Calculated properties

Calculations on the (10$\bar{1}$0) facet of trigonal Au$_2$CuSn$_3$ in P$\bar{3}$m1, No. 164 (3.7 Å thick layer) with r²SCAN (remark: doubtful: it includes the strain energy of another functional's geometry) yield a surface energy γ of 0.59 J m-2.
With PBE+D3(BJ), we obtain for a free-standing 2D crystal of monoclinic HfSn$_2$Se$_6$ in C2/m, No. 12 (2-layer) a cleavage energy of 0.37 J m-2.
Calculations on the (0001) facet of hexagonal LiHg$_3$ in P6$_3$/mmc, No. 194 (9.4 Å thick layer) with WC (remark: doubtful: it includes the strain energy of another functional's geometry) yield a surface energy γ of 0.46 J m-2.
With MACE-MPA-0 (machine-learned potential), we obtain for monoclinic YScTa$_2$O$_8$ in P2, No. 3 a Hill shear modulus of 53.11 GPa, an E$_{VRH}$ of 141.9 GPa, a highest phonon frequency at q = 0 for the cell used in the calculation of 791.0 cm⁻¹, a ScTaO$_4$–YTaO$_4$ mixing energy (P2/c endmembers as reference) of 14.49 meV per atom, an isotropic Poisson ratio (VRH) of 0.336 and a polycrystalline P-wave velocity of 5.608 km s⁻¹.
With GGA-PBEsol, we obtain for the (110) facet of CsCl-type SiCo in Pm$\bar{3}$m, No. 221 (5.9 Å thick layer) a magnetic moment of 0.01 μB per atom.
Calculations on a neutral oxygen vacancy (VO) (site 1 of 2) in orthorhombic barium peroxide in Pnma, No. 62 (24-atom simulation cell, O-rich chemical potentials) with GGA-PBEsol (remark: doubtful: it includes the strain energy of another functional's geometry) yield an E$_f$ of 0.65 eV.
Calculations on a free-standing 2D crystal of tetragonal CuSnO$_2$ in P4mm, No. 99 (2-layer) with DFT-LDA (remark: doubtful) yield a work function φ of 5.01 eV.
Calculations on a two-dimensional (2D) nanosheet of Bi1 Ge1 Sb1 Te4 in #160 (layer count 2) with DFT-LDA (remark: doubtful) yield a work function φ of 4.51 eV.
Calculations on monoclinic lithium niobate in C2/c, No. 15 with r²SCAN yield a shortest nearest-neighbor distance of 1.878 Å.
Calculations on a sheet of Bi2BrI5 in Cm (4 layers) with HSE (remark: doubtful) yield an E$_{vac}$ − E$_{CBM}$ of 4.31 eV.
With GGA-PBEsol, we obtain for a phosphorus dopant on a germanium site (PGe) in rhombohedral SnGe in R$\bar{3}$m, No. 166 (P doping level: 12.5%) a unit-cell edge length a of 4.323 Å, a unit-cell parameter c of 21.21 Å, an average distance from the impurity site to the 4 nearest atoms of 2.599 Å and a ΔV$_{atom}$/V$_{atom}$ of 0.115 %.
Calculations on a free-standing 2D crystal of 2H epsilon-gallium selenide (4-layer) with PBE+D3(BJ) yield an ionization potential of 5.17 eV. As measured, GaSe (P-6m2) has an ionisation energy of 5.4 eV (ultraviolet photoemission in ultrahigh vacuum).
With DFT-LDA, we obtain for rhombohedral AlIn$_3$Sb$_3$N in R3m, No. 160 an In$_4$Sb$_3$N–Al$_4$Sb$_3$N mixing energy (P$\bar{4}$3m endmembers as reference) of -20.64 meV per atom.
With GGA-PBEsol, we obtain for the (010) facet of orthorhombic NiCuAl in Imm2, No. 44 (9.8 Å thick layer) (remark: doubtful: it includes the strain energy of another functional's geometry) a surface energy γ of 2.17 J m-2.
Calculations on trigonal Ge$_3$Si in P3m1, No. 156 with PET-MAD-S 1.6 (machine-learned potential) yield an average volume per atom of 22.1 Å^3/atom.
Calculations on an aluminum dopant on a silicon site (AlSi) (site 1 of 3) in rhombohedral SnSi$_3$Ge$_4$ in R3m, No. 160 (1 of 12 replaced) with SevenNet-0 (machine-learned potential) yield a substitution energy of -0.12 eV.
With PBE+D3, we obtain for the (11-20) surface of CaGa2P2 in P63/mmc (3.9 Å film) an E$_{vac}$ − E$_{CBM}$ of 3.16 eV.
Calculations on a free-standing 2D crystal of rhombohedral SbGaSe$_2$Te in R3m, No. 160 (1 monolayer) with PET-MAD-S 1.6 (machine-learned potential) (remark: doubtful: it includes the strain energy of another functional's geometry) yield a formation energy from the elements of -0.31 eV atom⁻¹.
With r²SCAN, we obtain for the (10$\bar{1}$0) facet of C14 Mg$_2$Y in P6$_3$/mmc, No. 194 (15.6 Å thick layer) (remark: doubtful: it includes the strain energy of another functional's geometry) a surface energy γ of 0.98 J m-2.
With GGA-PBEsol, we obtain for the (100) facet of orthorhombic TaVNbWO$_8$ in Imm2, No. 44 (10.0 Å thick layer) a surface energy γ of 1.24 J m-2.
Calculations on the (110) facet of tetragonal PbSnTe$_2$ in P4/mmm, No. 123 (13.0 Å thick layer) with PET-OMAD-S (machine-learned potential) yield a surface energy γ of 0.19 J m-2.
With PET-MAD-S 1.6 (machine-learned potential), we obtain for cubic SrTe$_2$ in Pa$\bar{3}$, No. 205 a formation energy from the elements of -1.28 eV atom⁻¹.
With SevenNet-l3i5 (machine-learned potential), we obtain for orthorhombic HZO in Pmmn, No. 59 an average volume per atom of 11.5 Å^3/atom.
Calculations on a germanium dopant on an aluminum site (GeAl) (site 3 of 4) in trigonal Al$_4$Se$_3$S in P3m1, No. 156 (1 of 16 replaced) with SCAN (remark: doubtful) yield a total spin moment m$_s$ of the cell of 0.111 Bohr magnetons and a largest atomic spin magnetic moment of 0.005 Bohr magnetons.
Calculations on the (11$\bar{2}$0) facet of trigonal Li$_2$ClBr in P3m1, No. 156 (4.0 Å thick layer) with HSE yield a calculated band gap of 6.69 eV.
With DFT-LDA, we obtain for a vanadium dopant on a niobium site in rhombohedral TaNbC$_2$ in R$\bar{3}$m, No. 166 (1 of 7 replaced) an average DOS within approximately ±0.4 eV of the Fermi level of 0.347 states/eV per atom.
With r2SCAN+D3(BJ), we obtain for a neutral selenium vacancy (VSe) (site 1 of 2) in γ-indium monoselenide in R3m, No. 160 (28-atom simulation cell, Se-rich chemical potentials) an E$_f$ of 2.63 eV.
With GGA-PBEsol, we obtain for a neutral As vacancy in Tl3Al3P3SbAs2 in P31m (36-atom cell, from the pure elements) an E$_f$ of 2.85 eV.
Calculations on a sheet of WMoSe4 in C2/m (1 layer) with MACE-MPA-0+D3(BJ) (machine-learned potential) yield a cleavage energy of 0.48 J m-2.
Calculations on the (100) surface of Au9HgSn2 in C2 (13.2 Å film) with GGA-PBE yield a mean NN distance of 2.833 Å, a z$_{max}$ − z$_{min}$ of the slab's atomic positions of 12.56 Å and a shortest nearest-neighbor distance of 2.672 Å.
With DFT-LDA, we obtain for a sheet of CrSiTe3 in R-3 (2 layers) a largest atomic spin magnetic moment of 2.830 Bohr magnetons and a harmonic mean of the directional hole effective masses of 0.246 m0.
Calculations on V substituting for W (site 1 of 4) in W4SSe7 in P3m1 (1 in 12) with PBE+D3(BJ) (remark: doubtful) yield a total spin moment m$_s$ of the cell of 0.195 Bohr magnetons and a largest atomic spin magnetic moment of 0.105 Bohr magnetons.